Calculated properties

When B2 Ga1 O6 Sc1 in No. 148 is calculated with DFT (PBE), the computed least direct gap is 4.48 eV.

We ran HSE06 hybrid DFT on RbAl2AsO6 in P-31m and found that its computed least direct gap is 6.34 eV.

We ran HSE06 hybrid DFT on Cs2 F6 K1 Ti1 in No. 139 and found that its computed least direct gap is 3.30 eV and its density is 4.00 g/cm³.

We ran r2SCAN+U on Cr1 O3 V1 in No. 155 and found that its computed least direct gap is 0.49 eV.

When C1 F2 Sc2 in No. 59 is calculated with HSE06 hybrid DFT, the computed least direct gap is 1.67 eV.

We ran HSE06 hybrid DFT on As1 Cs1 K2 in No. 225 and found that its computed least direct gap is 1.73 eV.

When Cs3Au3Sb2 in Cmce is calculated with HSE06 hybrid DFT, the computed least direct gap is 1.74 eV.

We ran r2SCAN+rVV10 on zirconium diiodide in No. 148 and found that its computed least direct gap is 0.44 eV. When ZrI2 (α (β-MoTe2 type), P21/m) is measured, the band gap is 0.1 eV (approximate, electrical).

We ran HSE06 hybrid DFT on KLiZnS2 in I-4m2 and found that its computed least direct gap is 3.78 eV.

When B3 beryllium telluride is calculated with HSE06 hybrid DFT, the computed least direct gap is 4.47 eV. Measurements on it find a smallest direct gap of 4.1 eV (298 K).

When Ba2 Lu2 O7 Zr1 in No. 12 is calculated with HSE06 hybrid DFT, the computed least direct gap is 4.34 eV, the density is 7.65 g/cm³ and the energy above competing phases is 101 meV/atom.

We ran HSE06 hybrid DFT on tetragonal LaOF in P4/nmm and found that its computed least direct gap is 6.39 eV.

We ran HSE06 hybrid DFT on Cs1 Sc1 Se5 Zn3 in No. 160 and found that its computed least direct gap is 2.57 eV.

We ran HSE06 hybrid DFT on barium calcium tungstate in No. 225 and found that its computed least direct gap is 4.37 eV, its computed band gap with spin-orbit coupling is 4.30 eV, its density is 6.67 g/cm³ and its energy above competing phases is -62 meV/atom. Experiment gives Ba2CaWO6 (I4/m) an optical gap of 3.6 eV (at room temperature, from the onset of optical absorption) and a band gap of 3.6 eV (powder, diffuse reflectance).

When CdVO3 in Pnma is calculated with r2SCAN meta-GGA, the computed least direct gap is 0.93 eV.

When Cl1 I1 Pd1 in No. 14 is calculated with HSE06 hybrid DFT, the computed least direct gap is 1.68 eV.

When UO3 in P-1 is calculated with r2SCAN+rVV10, the computed least direct gap is 2.15 eV. In experiments on UO3 (P21), the band gap is 2.17 eV (experimental value quoted from Idriss).

When Tl2HgTe4 in I-42d is calculated with HSE06 hybrid DFT, the computed least direct gap is 1.17 eV.

We ran r2SCAN+U on MnWMoO6 in Pc and found that its computed least direct gap is 1.30 eV.

We ran HSE06 hybrid DFT on Cd1 Mg3 Te4 in No. 215 and found that its computed least direct gap is 2.76 eV. Measurements on Cd1 Mg3 Te4 (alloy, F-43m) find a band gap of 2.8 eV (film).

We ran HSE06 hybrid DFT on As1 Lu2 Se2 Tl1 in No. 166 and found that its computed least direct gap is 1.92 eV.

We ran HSE06 hybrid DFT on Dy2GeI2 in P-3m1 (remark: 4f levels left out) and found that its computed least direct gap is 0.89 eV.

We ran HSE06 hybrid DFT on Cs1 I6 Rb1 Zr1 in No. 216 and found that its computed least direct gap is 2.59 eV.

We ran HSE06 hybrid DFT on Cl6 Cu1 K1 Pt1 in No. 146 and found that its computed least direct gap is 1.83 eV.